Compound; Space group; System; Theory; Average volume per atom [Å^3/atom]; lab value
trigonal ordered Zn0.5Hg0.5Se0.5Te0.5; P3m1; -; PET-OMat-S (machine-learned potential); 30; -
In2AlGaSSe3; P3m1; +1.6% uniaxial strain along [1-100]; PBE+D3(BJ); 26; -
ScAl3O6; R3; -0.5% biaxial strain in the (0001) plane; MACE-MPA-0 (machine-learned potential); 9; -
GeSiN2O; Cm; -3% uniaxial strain along [010]; DFT-PBE; 13; -
trigonal Y2CaSe4; P3m1; at 1.5 GPa; MACE-MPA-0 (machine-learned potential); 35; -
monoclinic Ta6CN2; C2/m; +1.2% biaxial strain in the (001) plane; PET-OMat-S (machine-learned potential); 14; -
Mn3Fe3Sn2; P-6m2; +3% biaxial strain in the (0001) plane; MACE-MPA-0 (machine-learned potential); 15; -
monoclinic Cu3Al5; Pm; -3.6% biaxial strain in the (001) plane; EAM (force field); 13; -
cubic Hf3Ni2Al; Fd-3m; -; DFT-PBE; 17; -
monoclinic K2AuF4; C2/m; started as C2/m; DFT (r2SCAN); 17; -
tetragonal ordered CdSe0.25Te0.75; I-42m; -; DFT (r2SCAN); 34; -
monoclinic Zn4S3O; Cm; -; PET-OMAD-S (machine-learned potential); 17; -
α-titanium monoxide; -; -3% biaxial strain in the (001) plane; TPSS; 10; unstrained TiO (C2/m): volume = 10.80 Å³/atom (diffraction)
hexagonal La2Mn2I; P-6m2; -; DFT-PBEsol; 24; -
trigonal GaAl2B3N6; P3m1; -; DFT (r2SCAN); 8; -
tetragonal perovskite SRO; I4/mcm; -2.4% biaxial strain in the (001) plane; DFT-PBE; 12; unstrained SrRuO3 (Pnma): volume = 12.08 Å³/atom (diffraction)
tetragonal Ba3SnTi2O9; P4/mmm; -; rigid-ion Morse (force field); 13; -
ScGa2AlS6; Cm; at 3 GPa; DFT-PBE; 20; -
tetragonal RuNiAl2; P4/mmm; +1.5% biaxial strain in the (001) plane; PET-OMat-S (machine-learned potential); 13; -
InGaSe2; P63mc; -; PBE+D4; 27; -
trigonal germanium nitride (Ge3N4); P31c; -; DFT-PBEsol; 12; -
orthorhombic PdZnAl6; Pmmm; -; PET-MAD-S 1.6 (machine-learned potential); 15; -
hexagonal HfMn2; P63/mmc; -; DFT-PBEsol; 13; volume = 14.79 Å³/atom (diffraction)
fluorite-type LuH2; Fm-3m; -; DFT-PBEsol; 10; volume = 10.62 Å³/atom (diffraction)